Within LDA, AlN [F-43m] (on the lattice of GaN) is found to have a hole mass (harmonic mean over directions) of 0.615 m_e. Within PBE, Ta2SiS2 [R-3m, No. 166] (biaxially strained by -1.5% in the (0001) plane, cell otherwise fixed) is found to have a density of states within about 0.2 eV of the Fermi level of 0.387 states/eV per atom. Experimentally, Ni (Fm-3m) has a saturation moment per atom of 0.606 μB (at absolute zero). hcp Ni [P6_3/mmc, No. 194] was studied in r2SCAN, where its net moment equals 0.7 μB/atom. Experimentally, SnO2 (P42/mnm) has a highest zone-centre phonon of 779.2 cm⁻¹ (rutile, powder, Raman). rutile SnO2 [P42/mnm] was studied in PBEsol (remark: without LO-TO splitting), where its top optical phonon equals 737 cm-1. Within PBE, Zn2SSe [P3m1, No. 156] is found to have a lowest optical phonon at the zone centre (negative if imaginary) of 44.12 cm⁻¹, a mean electronic relative permittivity of 6.567 and a long-wavelength refractive index (mean over directions) of 2.563. Within PBEsol, Ni2TiO4 [Fd-3m, No. 227] is found to have a density of 5.391 g/cm³, a mean distance to the nearest neighbour of 1.900 Å, a lattice constant a of 8.267 Å and a mean distance from the Ni site to its 6 nearest neighbours of 2.035 Å. Pd4GeSi3 [Cmc2_1, No. 36] was studied in PBEsol, where its density of states within about 0.4 eV of the Fermi level equals 0.272 states/eV per atom. ZnCdSeTe [Pmm2, No. 25] (uniaxial strain ε = +1% along [010]) was studied in PBEsol, where its mean electron mass equals 0.06 m_e.